Calculated properties

When Mn2O4B (space group No. 14) is calculated with r2SCAN+U, the mass per unit volume is 4.25 g/cm3 and the signed distance to the hull of all other phases (positive above) is -9 meV per atom.
When Ruddlesden–Popper Zr2Ba3O7 is calculated with G0W0@r2SCAN (with r2SCAN's spin-orbit coupling added), the calculated smallest direct gap from G0W0 with spin-orbit coupling is 5.40 eV and the lowest direct bandgap relative to the fundamental bandgap (one-shot GW with spin-orbit interaction) is 0.18 eV.
We ran AMSET without the carriers' screening of phonons (r2SCAN's bands fitted to HSE06's, with spin-orbit coupling) on ZnAlAsS (space group R3m) and found that its electron mobility at 600 K (AMSET) is 115 cm² V⁻¹ s⁻¹, its AMSET-calculated power factor (PF) at 600 K, maximised over electron concentration is 6.7 μW/(cm K²), its n-type Seebeck coefficient S (10¹⁹ cm⁻³, 600 K, AMSET) is -197 uV/K, its peak dimensionless figure of merit for electron carriers at 600 K with an assumed phonon thermal conductivity κph is 0.26, its electron mobility μe at 600 K along the second-highest-mobility axis (AMSET) is 114 cm² V⁻¹ s⁻¹ and its electron POP scattering rate at 600 K (undoped crystal) is 66.3 per ps.
When a lanthanum stannate pyrochlore(110) slab is calculated with r²SCAN, the specific surface energy is 1.24 J m⁻².
We ran r2SCAN+rVV10 on AgAlSnS4 (space group Imma) and found that its bulk modulus K is 82 GPa.
When V2C (divanadium carbide) (space group No. 164) is calculated with r²SCAN, the r2SCAN resistivity of a square wire of width 8 nm at 300 K, including any spin-orbit correction is 47.6 uOhm cm, the electron Drude lifetime τD at T = 300 K from r2SCAN, with spin–orbit correction if any is 26.9 fs, the resistivity due to phonon scattering at 77 K, calculated with Ziman's formula is 1.88 uOhm cm, the plasma energy ħω_p calculated with r2SCAN, including any SOC shift is 2.75 eV, the (1/ρ)(dρ/dT) of the phonon-limited resistivity at 300 K in r2SCAN with any SOC correction is 0.439 % per K and the r2SCAN electrical resistivity anisotropy ratio (max/min, including any SOC correction) is 1.21.
When InZnAsTe (space group No. 160) is calculated with AMSET (on r2SCAN's bands), the electron drift mobility in the photodiode is 3058.3 cm² V⁻¹ s⁻¹ and the hole mobility in the photodiode is 121.4 cm² V⁻¹ s⁻¹.
We ran r²SCAN on cubic potassium perchlorate and found that its r2SCAN high-frequency relative permittivity is 2.04.
When the (123) surface of HfTa5Mo6 (space group Immm) is calculated with r2SCAN+rVV10, the workfunction is 4.73 eV.
When TiSc2O5 (space group No. 62) is calculated with DD-r2SCANH, the DD-r²SCANH Eg(min. direct) − Eg(fundamental) is 0.00 eV.
We ran r2SCAN, of the electrons alone, at long wavelengths on GaZn2CuTe4 (space group No. 121) and found that its birefringence is 0.023 and its RI is 3.061.
When Zn2SiSe4 (space group No. 121) is calculated with r2SCAN+rVV10, the phononic thermal conductivity κph parallel to the crystallographic a axis at 300 K from the BTE at the r2SCAN level is 6.54 W m⁻¹ K⁻¹, the component of the lattice thermal conductivity tensor along b at 300 K (DFT-r2SCAN, BTE) is 6.54 W m⁻¹ K⁻¹, the lattice thermal conductivity along [001] at 300 K obtained by solving the BTE with r2SCAN force constants is 10.01 W m⁻¹ K⁻¹, the Λ at κ_cum/κL = 0.5 (r2SCAN phonon BTE, 300 K) is 90.1 nm, the direction-averaged phonon thermal conductivity of the isotopically pure crystal at 300 K from the Boltzmann transport equation with r2SCAN is 7.93 W m⁻¹ K⁻¹ and the 4ph scattering rate Γ_4ph normalised by the total rate for heat-carrying modes at 300 K (BTE with r2SCAN force constants) is 9.0 %.
When LiSnCl3 (lithium tin trichloride) (space group No. 161) is calculated with HSE, the formation energy per atom is -1.40 eV/atom.
We ran r²SCAN on Cs2S2O6 (space group P63mc) and found that its V/N is 20.4 A^3/atom. Experimentally, Cs2S2O6 (P63mc) has a volume of 20.19 Å³/atom (diffraction).
When defect chalcopyrite HgGa2Se4 (space group I-4) is calculated with a model fitted to full electron-phonon transport (PBEsol, on bands fitted to HSE06's), the maximum n-type power factor (direction-averaged, from a model fitted to full matrix elements) is 6.0 μW/(cm K²).
When Nd5Sb3 (space group P63/mcm) is calculated with r2SCAN+rVV10, the bulk modulus K is 66 GPa.
When Dy2Ni2Sn (space group P4/mbm) is calculated with r²SCAN, the V/N is 19.5 A^3/atom.
We ran r²SCAN on Ba3GeO4 (space group No. 62) and found that its mass per unit volume is 5.77 g/cm3, its signed distance to the hull of all other phases (positive above) is 66 meV per atom and its E_coh is 5.19 eV/atom.
When Na2VO3 (space group Pnma) is calculated with r²SCAN, the calculated energy gap is 1.40 eV.
We ran r²SCAN on a Ga3CuP2Se2(010) slab (space group No. 42) and found that its specific surface energy is 0.91 J m⁻².
When In3CuSb2Te2 (space group No. 115) is calculated with HSEsol, the static dielectric constant κ is 13.8.
When SnScH (space group No. 187) is calculated with r²SCAN, the V/N is 16.3 A^3/atom.
When pyrochlore Y2Ge2O7 (space group Fd-3m) is calculated with r²SCAN, the highest principal lattice thermal conductivity (LTC) at 300 K from an r2SCAN phonon BTE calculation is 7.83 W m⁻¹ K⁻¹.
We ran HSE on Cd2CaSb2 (space group No. 164) and found that its calculated energy gap is 0.76 eV.
We ran r²SCAN on Pb2ZnBeAs4 (space group No. 82) and found that its bulk modulus K is 58 GPa.
We ran r2SCAN+DMFT at 600 K with a fixed double counting on C15 Co2Sc and found that its visible light transmittance of a 10 nm metal film (DMFT) is 21 %, its band gap in the paramagnetic state (DMFT optics) is 0.0 eV, its DMFT optical conductivity integrated up to 0.5 eV, normalized to the band-structure value is 102 %, its α(5000 nm) from DMFT is 27.8 per μm, its DMFT-calculated reflectivity R at λ = 5000 nm is 84 % and its α_sol (flat surface, DMFT) is 34.9 %. Measurements on it find a band gap of 0 eV (MgCu2 type, a metal, no gap).
When BaLi2SiTe4 (space group No. 121) is calculated with strained cells' levels (r2SCAN, without spin-orbit coupling), the electron deformation potential is 2.3 eV.
We ran r2SCANh, of the electrons alone, at long wavelengths on K3B5O8(OH)2 (space group C2) and found that its birefringence is 0.033 and its RI is 1.515.
When CrLiGe2O6 (space group No. 15) is calculated with r2SCAN+U (remark: the magnetic order is undecided), the magnetic moment is 0.30 μB/atom.
We ran r2SCAN+U on Na4Fe(P3O9)2·4H2O (space group No. 2) and found that its rigidity modulus is 19 GPa and its Young's modulus E is 50 GPa.
We ran HSE on hexagonal BiPO4 (space group P3121) and found that its calculated Eg^dir is 5.89 eV and its calculated electronic band gap Eg with SOC included is 4.92 eV. In experiments on BiPO4 (phase not stated), the band gap is 3.85 eV.
We ran Boltzmann equation in the hybrid HSE06 on double perovskite CrMn2SbO6 (remark: without scattering by spins) and found that its lattice thermal conductivity anisotropy ratio κ_max/κ_min at 300 K (BTE, HSE06) is 1.19, its lowest principal lattice thermal conductivity κ_lat at T = 300 K with the HSE06 hybrid functional is 4.24 W m⁻¹ K⁻¹ and its HSE06-BTE ⟨κl⟩ at 300 K is 4.61 W m⁻¹ K⁻¹.